DFT results

GFN1-xTB (tight binding) run on rutile TiO2 (P4_2/mnm), -0.75% biaxial strain in the (100) plane finished: volume = 9.2 Å³ per atom [measured: unstrained TiO2 (P42/mnm): volume = 10.38 Å³/atom (diffraction)]
DFT-LDA run on ordered Zr0.25Ti0.75Si (Pm), +1% biaxial strain in the (100) plane finished: density of states within about 0.4 eV of the Fermi level = 0.401 states/eV per atom
RPBE run on TiWO5 (titanium tungsten oxide) (Pm) finished: formation energy = -2.41 eV per atom
PBE+D3(BJ) run on Nb2O3Se (P3m1) finished: formation energy = -1.82 eV per atom
DFT (PBEsol) run on ordered PbS0.5Se0.5, two-dimensional crystal, +2% uniaxial strain in its plane, at right angles to a shortest lattice vector, other dimensions held (remark: doubtful) finished: electron affinity = 3.18 eV
PET-OMat-S (machine-learned potential) run on TaNb2C3 (tantalum niobium carbide) (C2/m) finished: volume = 11.3 Å³ per atom
RPBE run on VWC (vanadium tungsten carbide) (Pmn2_1), +1.6% uniaxial strain along [100] finished: density of states within about 0.2 eV of the Fermi level = 0.535 states/eV per atom
PET-MAD-S 1.6+D3(BJ) (machine-learned potential) run on As2Te3, two-dimensional crystal, +1.5% uniaxial strain along a shortest lattice vector, other dimensions held finished: energy relative to the unstrained cell = 1.001 meV/atom, uniaxial stress, positive in tension = 0.514 N/m
DFT (PBE) run on ordered W0.5Mo0.5Co3 (P-6m2), +1.5% uniaxial strain along [11-20] finished: density of states within about 0.2 eV of the Fermi level = 0.708 states/eV per atom, spin polarisation near the Fermi level = -18.26 %, largest spin moment on one atom = 0.393 μB, energy relative to the unstrained cell = 2.827 meV/atom, uniaxial stress, positive in tension = 5.329 GPa
GW (G0W0 from PBE) run on K2PdCl4 (P4/mmm) finished: calculated smallest direct gap = 4.018 eV [measured: optical gap = 1.83 eV (single crystal, 8 K, optical absorption)]
DFT (PBE) run on Re3Mn3In2C2 (P-4m2) (remark: not the ground state; doubtful: it includes the strain energy of another functional's geometry) finished: formation energy = 0.22 eV per atom
DFT (PBE) run on Hf3ZrTiN5 (Imm2), +0.75% biaxial strain in the (001) plane finished: calculated band gap = 0.00 eV